formula & space group & method & cell volume per atom [Å³/atom] & expt. \\
\hline
CaZnMnN2 & P3m1 & DFT-r2SCAN & 12.5 & - \\
Sc4Ni2In3Si & P2/m & DFT-r2SCAN & 18.8 & - \\
W$_{3}$Zr$_{2}$B$_{3}$ & C2/m & DFT-r2SCAN & 13.2 & - \\
Ta$_{50}$KTe$_{10}$ & I4/m & DFT-r2SCAN & 21.5 & - \\
Sn$_{2}$CuAs$_{2}$ & R$\bar{3}$m & rev-vdW-DF2 & 22.9 & - \\
NbRbO$_{3}$ & Cc & DFT-r2SCAN & 15.5 & NbRbO3 (P-1): volume = 17.27 Å³/atom (diffraction) \\
NaAgO2 & C2/m & DFT-r2SCAN & 12.9 & - \\
rhombohedral GeTe & - & r2SCAN+rVV10 & 27.2 & GeTe (Fm-3m): volume = 27.16 Å³/atom (diffraction) \\
Fe$_{4}$Nb$_{2}$ScLiP$_{4}$ & Pmma & DFT-r2SCAN & 13.7 & - \\
Th2Tc2Ga & Immm & DFT-r2SCAN & 22.0 & - \\
Ni$_{2}$Zr$_{5}$Th & Amm2 & DFT-r2SCAN & 21.0 & - \\
SnMgTl$_{2}$Te$_{4}$ & C2/c & r2SCAN+rVV10 & 36.7 & - \\
V$_{2}$Mg$_{4}$CuO$_{10}$ & P1 & DFT-HSE06 & 10.9 & - \\
Hf$_{2}$SiO$_{6}$ & C2/c & DFT-r2SCAN & 10.4 & - \\
Mn$_{4}$WSiB$_{2}$ & I4/mcm & DFT-r2SCAN & 11.3 & - \\
TiSeF8 & P41 & r2SCAN+rVV10 & 16.2 & - \\